{"formula": "ordered Sn0.125Si0.875", "sg": "Pmm2", "xc": "HSE06 hybrid DFT", "calculated bandgap [eV]": 0.8}
{"formula": "cubic BaF2", "sg": "Fm-3m", "case": "started as C2/m", "xc": "r2SCAN meta-GGA", "ρ_calc [g cm⁻³]": 4.899, "average nearest-neighbor distance ⟨dNN⟩ [angstrom]": 2.682, "length of lattice vector a [angstrom]": 6.195, "shortest Ba nearest-neighbor distance [angstrom]": 2.682, "experiment": "density 4.89 g/cm³ (printed as specific gravity), a = 6.2 Å (cubic, 300 K)"}
{"formula": "CsRb2K3TeS2Se3", "sg": "P1", "xc": "DFT (PBEsol)", "hole effective mass (harmonic mean over directions) [m_0]": 2.264, "GH [GPa]": 6.91, "E_VRH [GPa]": 18.08, "maximum phonon frequency at Γ (simulation cell) [cm⁻¹]": 361.7, "excess enthalpy over a mechanical mixture of R3 Rb3K3TeS2Se3 and R3 Cs3K3TeS2Se3 [meV per atom]": 1.239, "polycrystalline Poisson's ratio ν (Hill average)": 0.308}
{"formula": "ordered Mg0.75Zn0.25O", "sg": "Cmmm", "case": "under biaxial strain of +2.4% in the (001) plane", "xc": "PBEsol on HSE06 bands with spin–orbit coupling", "direction-averaged μe at 300 K [cm² V⁻¹ s⁻¹]": 215.7, "electron mobility (strain-plane average, 300 K) [cm² V⁻¹ s⁻¹]": 221.4, "electron mobility μ⊥ (perpendicular to the strained plane, T = 300 K) [cm² V⁻¹ s⁻¹]": 204.3}
{"formula": "Rb2NaAlF6", "sg": "P-3m1", "xc": "HSE06 hybrid DFT", "remark": "without LO-TO splitting", "highest optical phonon frequency at Γ [cm⁻¹]": 604}
{"formula": "BeZn3S4", "sg": "P-43m", "case": "uniaxial [001] strain of -0.8%", "xc": "DFT (PBEsol)", "calculated bandgap [eV]": 2.8}
{"formula": "BeZnS2", "sg": "P-4m2", "xc": "DFT (PBEsol)", "bulk modulus B0 [GPa]": 88}
{"formula": "rutile tin dioxide", "xc": "WC", "volume per atom [Å³/atom]": 13, "experiment": "volume 11.92 Å³/atom (diffraction)"}